Simulation summary

Q: What does PBE0 give for CdI2-type SnSe2 (at 2 GPa)?
A: The computed electronic band gap is 1.29 eV.
In experiments on SnSe2 (P-3m1) at ambient pressure, the band gap is 1.0 eV.

Q: What does PBEsol+U give for orthorhombic BaPbSn2O6 (Pmm2)?
A: The computed electronic band gap is 0.94 eV.

Q: What does WC give for cubic ReO3 (+0.5% biaxial strain in the (110) plane)?
A: The computed electronic band gap is 0.00 eV.
In the lab, unstrained ReO3 (Pm-3m) shows a band gap of 0 eV (a metal, no gap).

Q: What does GW (G0W0 from PBEsol) give for hexagonal K3Sb?
A: The computed electronic band gap is 0.75 eV.
In the lab, it shows a band gap of 1.1 eV (hexagonal, Na3As type, n-type).

Task: estimate the PBE result for tetragonal ZrGeO4 (P4/nbm).
Answer: computed electronic band gap 3.48 eV

Task: estimate the HSE06 result for rhombohedral AlSc4N5 (R-3m).
Answer: computed electronic band gap 1.18 eV

Task: estimate the WC result for ThCr2Si2-type YIr2Si2.
Answer: computed electronic band gap 0.00 eV
When YIr2Si2 (P4/nmm) is measured, the band gap is 0 eV (a metal, no gap).

Q: What does LDA give for rhombohedral CdZnSn2O6 (R3) (-2.4% biaxial strain in the (0001) plane)?
A: The computed electronic band gap is 1.16 eV.

Task: estimate the PBEsol result for monoclinic Sc2Y2Al3N7 (Cm) (on the lattice of Sc2In2Al3N7).
Answer: computed electronic band gap 0.79 eV

Task: estimate the r2SCAN result for cubic BaZrO3 (started as Amm2).
Answer: computed electronic band gap 3.73 eV
In experiments on BaZrO3 (Pm-3m), the band gap is 5.0 eV (perovskite, powder, optical spectroscopy).

Task: estimate the GW (G0W0 from LDA) result for trigonal LiSbTe2 (P-3m1) (-3% uniaxial strain along [0001]).
Answer: computed electronic band gap 0.82 eV

Q: What does LDA give for orthorhombic tridymite (SiO2) (C222_1) (+2.4% uniaxial strain along [100])?
A: The computed electronic band gap is 5.79 eV.
Experiment gives unstrained SiO2 (α-quartz, P3121) a band gap of 8.9 eV.

Task: estimate the SCAN result for monoclinic TiMoTe4 (P2_1/m) (+3% biaxial strain in the (001) plane).
Answer: computed electronic band gap 0.00 eV

Q: What does PBE0 give for TiO2 (P3221)?
A: The computed electronic band gap is 5.69 eV.
When TiO2 (phase not stated) is measured, the band gap is 3.04 eV.

Task: estimate the PBE+D3(BJ) result for monoclinic BiTaS2Se2 (Cm) (-1.5% uniaxial strain along [010]).
Answer: computed electronic band gap 0.00 eV

Task: estimate the GW (G0W0 from PBE) result for ZnTe.
Answer: computed electronic band gap 2.04 eV
In experiments on it, the band gap is 2.25 eV (cubic, 300 K).

Q: What does rev-vdW-DF2 give for P4S5 (P21/m) (at 3 GPa)?
A: The computed electronic band gap is 1.79 eV.

Task: estimate the LDA result for orthorhombic InGaPSb (Pmm2).
Answer: computed electronic band gap 0.00 eV

Q: What does PBEsol give for orthorhombic Ca2LaNbO6 (Pmm2)?
A: The computed electronic band gap is 2.31 eV.

Task: estimate the r2SCAN0 result for vacancy-ordered double perovskite Cs2SnCl6 (Fm-3m).
Answer: computed electronic band gap 4.97 eV
Experimentally, it has a band gap of 3.9 eV (vacancy-ordered double perovskite).

Q: What does r2SCAN give for orthorhombic Zr2TiWSi4 (Pmm2)?
A: The computed electronic band gap is 0.00 eV.

Q: What does LDA give for 6H-ZnS?
A: The computed electronic band gap is 2.18 eV.
In experiments on ZnS (P63mc), the band gap is 3.84 eV (6H).

Task: estimate the PBE result for monoclinic Ru2Al9 (P2_1/c) (at 1.5 GPa).
Answer: computed electronic band gap 0.00 eV

Task: estimate the GW (G0W0 from PBE) result for tetragonal ScGaAl2N4 (P-42m) (+1.6% biaxial strain in the (001) plane).
Answer: computed electronic band gap 4.13 eV

Q: What does rev-vdW-DF2 give for orthorhombic TaMo3S8 (Imm2) (+4.5% biaxial strain in the (010) plane)?
A: The computed electronic band gap is 0.00 eV.

Task: estimate the HSE06@PBE result for orthorhombic Sn2S3Se (Imm2) (+1.5% biaxial strain in the (001) plane).
Answer: computed electronic band gap 1.50 eV

Q: What does r2SCAN+rVV10 give for trigonal Mo2Se3Te (P3m1)?
A: The computed electronic band gap is 0.78 eV.
In the lab, Mo2Se3Te (alloy, P63/mmc) shows an optical gap of 1.42 eV (1 layer, photoluminescence peak).

Task: estimate the r2SCAN result for NiAs-type CrTe (P6_3/mmc) (-1% uniaxial strain along [11-20]).
Answer: computed electronic band gap 0.00 eV
Measurements on unstrained CrTe (B8_1 (NiAs type), P63/mmc) find a band gap of 0 eV (metallic, no gap).

Task: estimate the WC result for orthorhombic Nb3WO8 (Cmmm) (+1.5% biaxial strain in the (100) plane).
Answer: computed electronic band gap 0.00 eV

Task: estimate the GW (G0W0 from PBE) result for tetragonal InGaAl2P4 (P-42m) (-3.6% uniaxial strain along [001]).
Answer: computed electronic band gap 1.98 eV

Task: estimate the HSEsol result for rhombohedral InBiNi2O6 (R3) (remark: doubtful: a missing or small moment may come from starting with too little spin, or none).
Answer: computed electronic band gap 0.00 eV

Q: What does PBEsol give for orthorhombic Ta2VTiSi4 (Pmm2)?
A: The computed electronic band gap is 0.00 eV.